First-principles data

Q: What does revPBE give for Co2NiSi6 (space group I4/mmm)?
A: The volume is 13.2 Å³ per atom.

Q: What does PBE+U give for PbTe2Zn (space group P3m1)?
A: The volume is 37.1 Å³ per atom.

Task: estimate the rVV10 result for CaSSrTe (space group R3m) (+2% uniaxial strain along [0001]).
Answer: volume 30.3 Å³ per atom

Q: What does PBE give for Si5P6O25 (space group R-3) (+3.6% biaxial strain in the (0001) plane)?
A: The volume is 13.0 Å³ per atom.

Task: estimate the LDA result for Ba2O6TiZr (space group Pmm2) (+3% biaxial strain in the (001) plane).
Answer: volume 14.0 Å³ per atom

Q: What does PBE give for high-temperature Cl8Na2Ti3?
A: The volume is 23.8 Å³ per atom.
Experimentally, it has a volume of 24.20 Å³/atom (diffraction).

Task: estimate the CHGNet 0.3.0 (machine-learned potential) result for C3GeSi3Sn (space group Pm) (at 5 GPa).
Answer: volume 13.6 Å³ per atom

Q: What does PBEsol give for CsRbZrF6 (space group P-3m1)?
A: The volume is 18.3 Å³ per atom.